DFT results

When Sn2P (I4_1/amd) (under biaxial strain of +2.25% in the (001) plane) is calculated with DFT-PBEsol, the volume per atom is 23.4 Å³ per atom. We ran PET-OMat-S (machine-learned potential) on Cr2Cu2C (P4/mmm) (remark: not the ground state) and found that its volume per atom is 11.7 Å³ per atom. We ran rev-vdW-DF2 on hexagonal BN and found that its volume per atom is 9.0 Å³ per atom. Experimentally, it has a volume of 9.04 Å³/atom (diffraction). When Pb2SSe (P3m1) is calculated with TPSS, the volume per atom is 34.7 Å³ per atom. When Co3Pd (P-3m1) (-1.5% uniaxial strain along [0001]) is calculated with MEAM (force field), the volume per atom is 12.1 Å³ per atom. When Ba8As4OH2 (I4/mmm) (+1% uniaxial strain along [001]) is calculated with DFT-PBEsol, the volume per atom is 29.9 Å³ per atom. We ran PET-MAD-S 1.6 (machine-learned potential) on ordered In0.25Al0.75N (Pm) and found that its volume per atom is 11.6 Å³ per atom. We ran PBEsol+D3 on ordered AlSe0.75S0.25 (P3m1) and found that its volume per atom is 23.3 Å³ per atom. We ran PBE+D3(BJ) on CaSnNCl (R3m) and found that its volume per atom is 20.6 Å³ per atom. When ordered InP0.5As0.5 (P3m1) is calculated with r2SCAN+D4, the volume per atom is 26.8 Å³ per atom. When Al2PAs (R3m) (at 1 GPa) is calculated with GFN1-xTB (tight binding), the volume per atom is 21.2 Å³ per atom. When Pt (Fm-3m) is calculated with PW91, the volume per atom is 15.7 Å³ per atom. Experimentally, it has a volume of 15.08 Å³/atom (diffraction). We ran DFT-r2SCAN on bcc Na and found that its volume per atom is 37.7 Å³ per atom. Experiment gives it a volume of 39.49 Å³/atom (293 K, diffraction). When Cd2InC (Cmcm) is calculated with MACE-MPA-0 (machine-learned potential), the volume per atom is 22.4 Å³ per atom. When LiTi3O4 (Cmmm) (at 5 GPa) is calculated with DFT-PBE, the volume per atom is 9.0 Å³ per atom. We ran vdW-DF-cx on YI (P-3m1) and found that its volume per atom is 34.2 Å³ per atom. When Na2IrO3 (C2/m) (under biaxial strain of -3% in the (001) plane) is calculated with DFT-PBE, the volume per atom is 11.3 Å³ per atom. When In3Ga2AlAsN5 (P3m1) (under 4 GPa pressure) is calculated with DFT-PBEsol, the volume per atom is 14.5 Å³ per atom. When NiFe (Pm-3m) is calculated with DFT-PBE, the volume per atom is 11.6 Å³ per atom. In the lab, NiFe (P4/mmm) shows a volume of 11.49 Å³/atom (diffraction). We ran DFT-PBEsol on 21R-SiC (R3m) (under biaxial strain of -2% in the (0001) plane) and found that its volume per atom is 10.0 Å³ per atom. In the lab, unstrained SiC (P3m1) shows a volume of 10.33 Å³/atom (diffraction). When CoAuCu2Zn4 (Pmmm) is calculated with DFT-PBE, the volume per atom is 13.6 Å³ per atom. We ran DFT-PBE on PbSiCSn (R3m) (under 3 GPa pressure) and found that its volume per atom is 20.2 Å³ per atom. We ran PET-MAD-S 1.6+D3(BJ) (machine-learned potential) on GeSnS3Se (P3m1) (under biaxial strain of -1.5% in the (0001) plane) and found that its volume per atom is 21.6 Å³ per atom. When HfMoN2 (P4/mmm) is calculated with PET-OMAD-S (machine-learned potential), the volume per atom is 10.6 Å³ per atom.